{"compound": "K2HfHF5", "space_group": "Amm2", "method": "r2SCAN meta-GGA", "calculated bandgap energy [eV]": 5.65}
{"compound": "TaO2 (tantalum(IV) oxide)", "space_group": "I4_1/a, no. 88", "method": "HSE06 hybrid DFT", "calculated direct band gap [eV]": 1.557, "measured": "TaO2 (P42/mnm): band gap = 0.3 eV (film, spectroscopic ellipsometry)"}
{"compound": "Sr2ZrIrO6", "space_group": "C2/m", "system": "at 6 GPa", "method": "r2SCAN meta-GGA", "magnetization M [μB per atom]": 0.10}
{"compound": "NiVO4", "space_group": "Imma", "system": "-1.2% biaxial strain in the (001) plane", "method": "CHGNet 0.3.0 (machine-learned potential)", "E_strain [meV/atom]": 2.458, "mean in-plane stress (negative in compression) [GPa]": -3.166}
{"compound": "CoCrO6Y2", "space_group": "R-3, no. 148", "method": "DFT (PBEsol)", "average volume per atom [Å³ per atom]": 10.3}
{"compound": "Fe4NiPt4", "space_group": "I4/mmm, no. 139", "system": "at 16 GPa", "method": "HSE12", "calculated bandgap energy [eV]": 0.00}
{"compound": "GeTe2 (germanium ditelluride)", "space_group": "P4_12_12, no. 92", "method": "GW (G₀W₀@HSE06)", "calculated bandgap energy [eV]": 1.30, "measured": "GeTe2 (phase not stated): optical gap = 0.7 eV (film, crystallised by annealing at 200 C, 100 nm thick, Tauc plot)"}
{"compound": "Si3N", "space_group": "Cmmm", "method": "r2SCAN+rVV10", "crystal density [g/cm^3]": 1.235, "⟨d_NN⟩ [Å]": 1.955, "a-axis lattice constant [Å]": 6.718, "b lattice parameter [Å]": 11.62, "c lattice constant [Å]": 6.772, "average Si-site bond length (3 nearest neighbors) [Å]": 2.238}
{"compound": "ClHoS", "space_group": "Pmmn, no. 59", "method": "CHGNet 0.3.0+D3(BJ) (machine-learned potential)", "bulk elastic modulus [GPa]": 22}
{"compound": "Cu2MgO4Zn", "space_group": "C2, no. 5", "method": "SevenNet-l3i5 (machine-learned potential)", "S-wave velocity of the polycrystalline material [km/s]": 2.344, "Debye temperature from elastic constants [K]": 350.3}
{"compound": "CdZn5S4Te2", "space_group": "R3", "method": "PET-OMat-S (machine-learned potential)", "elastic stiffness c44 [GPa]": 19.27, "VRH Poisson's ratio": 0.312, "longitudinal acoustic velocity (polycrystalline average) [km/s]": 4.303, "S-wave velocity of the polycrystalline material [km/s]": 2.251, "Debye temperature from elastic constants [K]": 259.5}
{"compound": "BrISn", "space_group": "Pnma, no. 62", "method": "HSE06 hybrid DFT", "calculated direct band gap [eV]": 3.076, "directional harmonic mean hole mass ⟨1/m_h*⟩⁻¹ [m₀]": 0.548}